Within DFT-LDA, InSc3Al2N6 in Cm is found to have a harmonic average of the effective mass of holes over crystal directions of 0.502 m0.
PtHfSe2Te2 in No. 6 ((100) in-plane biaxial strain of -4.5%) was studied in PBE+D3(BJ), where its mean atomic volume equals 23 Å³/atom.
In3AlP4 in No. 215 was studied in DFT-LDA (remark: without LO-TO splitting), where its highest phonon wavenumber at q = 0 (without LO–TO splitting) equals 401 cm⁻¹.
Cu3Au-type Ni3Pt (pressurized to 6 GPa) was studied in DFT (PBEsol), where its average DOS within approximately ±0.2 eV of the Fermi level equals 1.618 states/eV per atom, its average electron speed at the Fermi level equals 2.568 10⁵ m/s, its spin polarization around the Fermi energy equals -64.54 % and its largest local spin magnetic moment μ_spin equals 0.742 Bohr magnetons.
L12 LaPb3 in Pm-3m (+2% biaxial strain in the (001) plane) was studied in r2SCAN meta-GGA, where its average DOS within approximately ±0.2 eV of the Fermi level equals 0.624 states/eV per atom and its average in-plane stress (tensile positive) equals 0.941 GPa.
Zr2Au in No. 139 was studied in r2SCAN meta-GGA, where its average DOS within approximately ±0.2 eV of the Fermi level equals 0.447 states/eV per atom and its average electron speed at the Fermi level equals 4.499 10⁵ m/s.
Within PET-OMat-S (machine-learned potential), Co6MoNb in No. 123 is found to have a lowest zone-center optical phonon frequency (negative if imaginary) of 145.8 cm⁻¹.
GaC in No. 194 (in the NbC lattice) was studied in PET-OMAD-S (machine-learned potential) (remark: without LO-TO splitting), where its highest phonon wavenumber at q = 0 (without LO–TO splitting) equals 550 cm⁻¹.
Within DFT (PBEsol), In2GaAlP4 in Cm is found to have an average of the 4 shortest interatomic distances from the P site of 2.456 Å.
Within vdW-DF-C09, SnGe3 in No. 160 ((0001) in-plane biaxial strain of -0.5%) (remark: doubtful: the k-mesh, or the interpolation on it, may be too coarse) is found to have an average DOS within approximately ±0.2 eV of the Fermi level of 0.054 states/eV per atom.
In4Cu3Ag2Ni3 in No. 156 was studied in vdW-DF-C09, where its average DOS within approximately ±0.4 eV of the Fermi level equals 0.451 states/eV per atom.
Within DFT (PBEsol), BiGaNi3Y in No. 187 is found to have a ΔH_f of -0.3 eV atom⁻¹.
V2Hf3Se10 in No. 164 was studied in PBE+D3(BJ), where its average DOS within approximately ±0.4 eV of the Fermi level equals 0.406 states/eV per atom, its spin polarization around the Fermi energy equals 60.40 % and its largest local spin magnetic moment μ_spin equals 1.232 Bohr magnetons.
Within PET-OMat-S (machine-learned potential), Al12Mo2NbTa in No. 47 ((001) in-plane biaxial strain of +3%) is found to have an E_strained − E_unstrained of 22.34 meV per atom and an average in-plane stress (tensile positive) of 7.364 GPa.
Within PET-OMAD-S (machine-learned potential), SnSiO4 in No. 113 is found to have a mean atomic volume of 10 Å³/atom.
An ultrathin sheet of ScAsSe2Te was studied in revPBE (remark: doubtful), where its EA equals 4.3 eV.
tin in No. 129 (+2% strain along [001], no Poisson relaxation) was studied in DFT (PBEsol), where its average DOS within approximately ±0.4 eV of the Fermi level equals 0.544 states/eV per atom, its highest Γ-point phonon frequency of the simulation cell equals 105.1 cm⁻¹, its E_strained − E_unstrained equals 22.45 meV per atom and its uniaxial stress σ (positive in tension) equals 0.922 GPa.
Within PET-OMat-S (machine-learned potential), an ultrathin sheet of NbWS3Se is found to have a mean in-plane stiffness (2D Young's modulus) of 88.29 N/m.
Within HSE06@PBE, Na2Tl2PBr in No. 99 (in the Cs2Na2PBr lattice) is found to have a theoretical electronic band gap of 0.9 eV.
LiSrTiH6 in F-43m (-3% uniaxial strain along [111], other dimensions held) was studied in DFT (PBEsol), where its largest local spin magnetic moment μ_spin equals 0.639 Bohr magnetons, its E_strained − E_unstrained equals 2.533 meV per atom and its uniaxial stress σ (positive in tension) equals -1.563 GPa.
V2HoRb3O8 in No. 164 was studied in PBE+U, where its mean atomic volume equals 18 Å³/atom.
Within DFT (PBEsol), Cr3Na3GeO8 in No. 10 (-2% axial strain in the [010] direction) (remark: doubtful) is found to have an electron band mass of 2.00 m0.
Within DFT (PBE), gray antimony (Sb) (pressurized to 8 GPa) is found to have a mean atomic volume of 27 Å³/atom. In the lab, Sb (R-3m) at ambient pressure shows a volume of 29.96 Å³/atom (4 K, diffraction).
Within DFT-LDA, a sheet of Cd2AsI (on the lattice of Cd2AsBr) (remark: doubtful) is found to have an EA of 3.7 eV.